Calculated properties

compound  space group  case  experiment  theory  remark  result
Pb2YSbO6  Fm-3m  -  Pb2YSbO6 (C2/c): volume = 14.33 Å³/atom (300 K, diffraction)  PBEsol  -  atomic volume 14.4 Å^3/atom
Y2Ag2HfZrS8  C2/m  -  -  r²SCAN  -  atomic volume 23.5 Å^3/atom
V2W3O12  Pbcn  -  -  HSE06  -  net spin moment 0.24 Bohr magnetons per atom
MnCo3Fe2Ni2  P-4m2  -  -  r²SCAN  not the ground state; doubtful  lowest Γ-point phonon frequency excluding acoustic modes (imaginary reported as negative) 124.6 cm^-1
Hf3Al5  Pmmm  -  -  SevenNet-l3i5 (machine-learned potential)  -  enthalpy of formation -0.41 eV/atom
FeGa3  P42/mnm  applied [100]–[001] shear of +2.25%  -  PET-OMat-S (machine-learned potential)  -  energy relative to the unstrained structure 2.041 meV/atom; stress in shear 1.823 GPa
LaLuAl2O6  P4/mmm  -  -  SevenNet-0 (machine-learned potential)  -  polycrystalline shear modulus in the Voigt-Reuss-Hill approximation 108.8 GPa; VRH Young's modulus 275.8 GPa; elastic modulus C11 333.2 GPa; elastic modulus C12 135.7 GPa; elastic modulus C13 124.3 GPa; elastic modulus C33 347.5 GPa
Ta2Ru2SiGe  Pm  -  -  MACE-MPA-0 (machine-learned potential)  -  lowest Γ-point phonon frequency excluding acoustic modes (imaginary reported as negative) 77.38 cm^-1